According to r2SCAN, the (110) surface of Sc4InN5 in I4/mmm (9.0 Å film) has a mean nearest-neighbour distance of 2.205 Å, a geometric slab thickness excluding atomic radii of 6.962 Å and a minimum interatomic distance of 2.175 Å.
At the PBE level, a neutral vacancy on the antimony sublattice in In2SbAs in P-4m2, #115 (+2% biaxial strain in the (001) plane, 32-atom supercell) shows a calculated HOMO-LUMO gap of 0.000 eV.
As measured, GaSe (phase not stated) has an electron affinity of 3.35 eV. According to LDA, a sheet of GaSe in P-6m2 (1 layer) has a CBM depth below vacuum of 3.9 eV.
According to WC, B1 YBi(001) (film thickness 15.8 Å) (remark: doubtful: it includes the strain energy of another functional's geometry) has a surface energy σ of 0.6 J/m2.
According to MACE-MPA-0 (machine-learned potential), Al3GaO6 in R-3, #148 has an ω_max(Γ) of the simulation cell of 708.0 cm-1 and an excess enthalpy over a mechanical mixture of R-3 Al2O3 and R-3 Ga2O3 of 7.589 meV per atom.
According to BLYP+D3, the (001) surface of ZnAs in Pbca (11.5 Å film) has a CBM depth below vacuum of 3.7 eV.
At the PBEsol level, ZnCdAl4O8 in F-43m, #216 shows a volumetric mass density of 4.881 g/cm³, a mean nearest-neighbour distance of 1.941 Å, a unit cell dimension a of 8.257 Å, a mean interatomic distance between cadmium and its 4 nearest neighbouring atoms of 2.071 Å and a mean interatomic distance between zinc and its 4 nearest neighbouring atoms of 1.994 Å.
At the r2SCAN+D3(BJ) level, a neutral Se vacancy in MoSSe in P-3m1 (24-atom cell) shows a total spin moment m_s of the cell of 0.001 Bohr magnetons and a maximum spin magnetic moment on a single atom of 0.000 Bohr magnetons.
At the SevenNet-l3i5 (machine-learned potential) level, Cs4F2ICl in P4/m, #83 shows a bulk elastic modulus of 13 GPa.
According to PBEsol, In6As5Sb in P3m1, #156 has a bulk elastic modulus of 52 GPa.
At the PBE level, Ti12Al3InN4 in Im-3m shows an enthalpy of formation of -0.9 eV atom⁻¹.
According to PBE, a silver substitutional on lithium (next to 2 Fe, 4 Li and 4 N) in Li3FeN2 in C2/c, #15 (substituted fraction x = 1/12) has a unit cell dimension a of 6.886 Å, a b of 9.686 Å, a unit-cell edge length c of 4.733 Å, a ⟨d_NN⟩ (dopant site, 10-fold coordination) of 2.408 Å and a relative change in volume per atom of 6.494 %.
According to PBEsol, the (001) surface of Mg6SiGe2 in Immm (13.5 Å film) has an ionisation energy of 3.9 eV.
Measurements on Ni3Fe (Pm-3m) find a volume of 11.14 Å³/atom (diffraction). According to PBE, Ni3Fe in I4/mmm, #139 has an atomic volume of 11 Å3/atom.
According to PBE+D3(BJ), Li3Ga2AlS3O3 in P1, #1 has a conduction-band effective mass of 0.84 mₑ.
According to PBEsol, LiCl in R-3m, #166 (biaxially strained by +1% in the (111) plane) has a unit cell dimension a of 3.614 Å and a unit-cell edge length c of 8.727 Å.